crystal	symmetry	case	theory	average volume per atom [Å³ per atom]	measured
wurtzite SiGe	P63mc	+1.2% biaxial strain in the (11-20) plane	GFN1-xTB (tight binding)	23.5	-
Cu<sub>2</sub>ScAlO<sub>4</sub>	P-3m1, no. 164	-	DFT (PBE)	11.6	-
Re<sub>3</sub>B	Cmcm, no. 63	at 4 GPa	DFT (PBE)	12.4	Re3B (Cmcm) at ambient pressure: volume = 12.21 Å³/atom (diffraction)
Li8CeO6	R-3	-	DFT (PBEsol)	9.6	-
ordered KCl<sub>0.5</sub>Br<sub>0.5</sub>	R-3m, no. 166	-	DFT (PBEsol)	32.8	-
Ti2TaW3	P3m1	+1.6% biaxial strain in the (0001) plane	r2SCAN meta-GGA	16.7	-
LiPd<sub>2</sub>FeO<sub>4</sub>	C2/m, no. 12	-	DFT (PBE)	10.7	-
ScTaO<sub>4</sub>	Pmn2<sub>1</sub>, no. 31	-	DFT (PBEsol)	19.3	-
rock-salt YP	Fm-3m	-	r2SCAN meta-GGA	22.9	volume = 22.57 Å³/atom (diffraction)
NiAgSn<sub>2</sub>Al<sub>2</sub>	P-6m2, no. 187	-	PET-OMat-S (machine-learned potential)	19.8	-
Sr<sub>3</sub>ZnHF<sub>7</sub>	Amm2, no. 38	-	SevenNet-0 (machine-learned potential)	15.7	-
B2 MnNi	Pm-3m, no. 221	-	r2SCAN meta-GGA	12.5	volume = 13.23 Å³/atom (diffraction)
GeSi<sub>2</sub>	I-4m2, no. 119	-0.5% biaxial strain in the (001) plane	Tersoff (force field)	20.7	-
ZrHf3O8	C222	-	SevenNet-l3i5+D3(BJ) (machine-learned potential)	14.2	-
Ti3Mo	Fm-3m	-	DFT (PBE)	16.5	-
ordered Ga<sub>0.5</sub>Al<sub>0.5</sub>Bi	R3m, no. 160	-	DFT (PBEsol)	31.9	-